Simulation summary

HfWC, (11-20) film, about 8 Å thick, with Zr for the outermost Hf; GGA-PBE; density of states within about 0.2 eV of the Fermi level: 0.710 states/eV per atom
LiZn, film with its surfaces parallel to the (111) planes, roughly 11 Å in thickness, outermost Li sites occupied by Cd; PBEsol+D3(BJ); density of states within about 0.2 eV of the Fermi level: 0.373 states/eV per atom
Ge6SiC in P3m1, B substituting for Ge (site 3 of 6), 1 in 24; r²SCAN; density of states within about 0.4 eV of the Fermi level: 0.091 states/eV per atom
orthorhombic barium titanate, neutral O self-interstitial, 30-atom host supercell, chemical potentials taken from the elemental phases; revPBE (remark: doubtful: it includes the strain energy of another functional's geometry); defect formation energy: 1.68 eV
V6BiSb3 in R3m; PET-MAD-S 1.6 (machine-learned potential) (remark: doubtful: the cell and its end members may not have kept one structure); energy of mixing from V3Sb2 and V3Bi2 in the R-3m structure: 8.085 meV/atom
SrCaHf2O6 in I-42m; GGA-PBE; lattice constant a: 5.710 Å; lattice constant c: 8.281 Å; density: 7.141 g/cm³; mean distance to the nearest neighbour: 2.174 Å; mean distance from Hf to its 6 nearest neighbours: 2.081 Å
TiPdSi in F-43m, (110) surface, 10.3 Å film; WC; ionization energy: 3.91 eV
SD-Li2PNO2, neutral N self-interstitial, 48-atom host supercell; GGA-PBEsol; net spin moment of the cell: 1 μB; largest spin moment on one atom: 0.193 μB
AuCuSn2 in P-3m1, (11-20) surface, 4.3 Å film; GGA-PBE; surface energy: 0.61 J/m2
L11 CuNi; GGA-PBEsol; energy of formation: 0.02 eV/atom
CoCuAl2(100) surface in Pmn21, 8.2-Å-thick slab; GGA-PBEsol; mean distance to the nearest neighbour: 2.413 Å; distance between the film's outermost nuclei: 6.810 Å; shortest distance between two atoms: 2.339 Å
MnCoFe4O8 in F-43m; GGA-PBE; largest spin moment on one atom: 4.071 μB
Ba2BiTaO6 in Pm; HSE06@PBE; calculated widest gap near the Fermi level: 3.055 eV; calculated gap between filled and empty levels: 3.055 eV; vs measured: Ba2BiTaO6 (R-3): band gap 3.2 eV (film, 40 nm, optical absorption)
Fe3Ni2, film with its surfaces parallel to the (001) planes, thickness ≈ 13 Å, indexed as {100} in the underlying tetragonal cell, Pd substituted for the outermost Ni; LDA; net moment: 1.70 μB/atom
Ir4Cd(10-11) surface in R-3m, 7.1-Å-thick slab; PET-OMAD-S (machine-learned potential); surface energy: 2.32 J/m2
PtMn in P4/mmm, V substituting for Mn, 1 in 16; GGA-PBEsol; substitution energy: -0.28 eV